First-principles data

According to r²SCAN+D4, NbO2(ClO2) in P21 has an energy of formation of -1.53 eV per atom.

At the r2SCAN meta-GGA level, RuCuBe$_2$ in Fm$\bar{3}$m, No. 225 shows an energy of formation of -0.25 eV per atom.

According to r2SCAN meta-GGA, half-Heusler LaPdBi has an energy of formation of -1.10 eV per atom.

According to r2SCAN meta-GGA, Nb3Re in P4/mmm has an energy of formation of -0.21 eV per atom.

At the r2SCAN meta-GGA level, Pt3SbP in P4mm shows an energy of formation of -0.40 eV per atom.

According to r2SCAN meta-GGA, Cs2NaYCl6 in Fm-3m has an energy of formation of -2.48 eV per atom. Experiment gives it a formation enthalpy of -2400 kJ/mol (ideal cryolite (elpasolite), cubic, single crystal, 298 K, solution calorimetry with thermochemical cycle).

According to r²SCANh, KNa$_2$BP$_2$ in C2/m, No. 12 has an energy of formation of -0.49 eV per atom.

According to r2SCAN meta-GGA, Tc$_5$ZnGa$_3$Si$_6$ in P$\bar{1}$, No. 2 has an energy of formation of -0.49 eV per atom.

According to DFT-LDA, Pb2Ta3S6 in R3m has an energy of formation of -1.03 eV per atom.

At the vdW-DF-cx level, thallium niobate (TlNbO$_3$) in P4mm, No. 99 shows an energy of formation of -2.16 eV per atom.

At the r2SCAN meta-GGA level, NaTlSe$_2$ in I$\bar{4}$2d, No. 122 shows an energy of formation of -0.69 eV per atom.

According to DFT (PBE), BaPdIn in P2$_1$3, No. 198 has an energy of formation of -0.58 eV per atom.

At the r²SCAN+rVV10 level, RbLiSn$_2$Te$_3$ in R3m, No. 160 shows an energy of formation of -0.66 eV per atom.

According to r2SCAN meta-GGA, Nb$_3$B$_4$ in Immm, No. 71 has an energy of formation of -0.84 eV per atom.

According to r²SCAN+rVV10, potassium trichloride (KCl$_3$) in Pnma, No. 62 has an energy of formation of -1.28 eV per atom.

At the HSE06 hybrid DFT level, InGaO$_3$ in R$\bar{3}$, No. 148 shows an energy of formation of -1.75 eV per atom.